First-principles data

Within r²SCAN, Cu₄KTe₄ (P-6m2) is found to have a volume per atom of 26.0 Å³ per atom.

Ni5RhIn3Sn3 (Pmm2) was studied in r²SCAN, where its volume per atom equals 17.4 Å³ per atom.

Within r²SCAN, BaCa2P2 (I4/mmm) is found to have a volume per atom of 30.4 Å³ per atom.

Within r²SCAN+rVV10, MnLi₂GeO₄ (Pmn2₁) is found to have a volume per atom of 10.9 Å³ per atom.

α-yttrium trialuminide was studied in PBE, where its volume per atom equals 19.8 Å³ per atom.

Nb3Mo3Re2 (R32) was studied in r²SCAN, where its volume per atom equals 16.4 Å³ per atom.

Within r²SCAN, InRh₅Ba₃ (P-3m1) is found to have a volume per atom of 21.3 Å³ per atom.

V₂CrO₇ (P-1) was studied in r²SCAN, where its volume per atom equals 15.9 Å³ per atom.

Within r²SCAN+rVV10, CaLiAs (Pnma) is found to have a volume per atom of 20.2 Å³ per atom.

HgPbOCl₂ (Pmma) was studied in HSE06, where its volume per atom equals 22.9 Å³ per atom.

Within r²SCAN, HgAgF₃ (R3c) is found to have a volume per atom of 14.6 Å³ per atom.

Within HSEsol, ordered Cs₀.₈Rb₀.₂Au (P4/m) is found to have a volume per atom of 36.6 Å³ per atom.

Ca₃SiO (Pm-3m) was studied in PBE, where its volume per atom equals 21.0 Å³ per atom. In the lab, Ca3SiO (Pnma) shows a volume of 20.98 Å³/atom (diffraction).

In₂Ca₃Te₄ (P-3m1) was studied in r²SCAN, where its volume per atom equals 32.6 Å³ per atom.

RhMnAs (Pnma) was studied in r²SCAN, where its volume per atom equals 15.1 Å³ per atom. Experiment gives RhMnAs (P-62m) a volume of 15.02 Å³/atom (diffraction).

PtGa (P213) was studied in PBE, where its volume per atom equals 15.4 Å³ per atom.

Within r²SCAN, Al₂MgC₂ (P6₃/mmc) is found to have a volume per atom of 12.2 Å³ per atom. As measured, Al2MgC2 (P-3m1) has a volume of 11.49 Å³/atom (298 K, diffraction).

Within r²SCAN+rVV10, HfCCl₈ (P-1) is found to have a volume per atom of 26.3 Å³ per atom.

TlGeCl₃ (P6₃mc) (no spin) was studied in r²SCAN, where its volume per atom equals 48.1 Å³ per atom.

Within r²SCAN, GdGaF6 (R-3) is found to have a volume per atom of 15.1 Å³ per atom.

lithium gallium ditelluride (LiGaTe₂) (P-42c) was studied in r²SCAN+rVV10, where its volume per atom equals 29.2 Å³ per atom.

Cs4SnCl6 (P4/nmm) was studied in r²SCAN+rVV10, where its volume per atom equals 34.6 Å³ per atom.

Hf₂Ag₃F₁₄ (C2/m) was studied in PBE, where its volume per atom equals 15.8 Å³ per atom. Experiment gives it a volume of 14.76 Å³/atom (diffraction).

CsPt2 (Fd-3m) was studied in PBE, where its volume per atom equals 22.4 Å³ per atom.

TbScO3 (R-3) was studied in r²SCAN, where its volume per atom equals 13.1 Å³ per atom. As measured, TbScO3 (Pnma) has a volume of 12.39 Å³/atom (diffraction).

η-trimanganese dinitride was studied in r²SCAN+rVV10, where its volume per atom equals 10.4 Å³ per atom.

Within r²SCAN+U, gillespite II (FeBaSi₄O₁₀) is found to have a volume per atom of 14.2 Å³ per atom. Experiment gives it a volume of 13.62 Å³/atom (diffraction).

Pb₃TlCl₉ (Pm-3m) was studied in r²SCAN+rVV10, where its volume per atom equals 25.4 Å³ per atom.

Ru₂GdCP (Cmcm) was studied in r²SCAN, where its volume per atom equals 14.7 Å³ per atom.

Gd6PdGaAl (Immm) was studied in r²SCAN, where its volume per atom equals 27.2 Å³ per atom.

double perovskite bismuth iron chromium oxide was studied in r²SCAN+U, where its volume per atom equals 12.3 Å³ per atom.

Within r²SCAN+rVV10, PdLa₆I₁₀ (P-1) is found to have a volume per atom of 41.6 Å³ per atom.